Computed values

As measured, SrRuO3 (Pnma) has an ordered moment of 1.4 μB (for Ru, neutron powder diffraction).
Task: estimate the HSE06 result for cubic SRO (remark: not the ground state).
Answer: largest spin moment on one atom 1.379 μB

Task: estimate the PBEsol result for manganese niobate [P4_2/mnm] (uniaxial [110] strain of +0.8%).
Answer: largest spin moment on one atom 3.853 μB, energy relative to the unstrained cell 0.627 meV/atom and uniaxial stress, positive in tension 2.288 GPa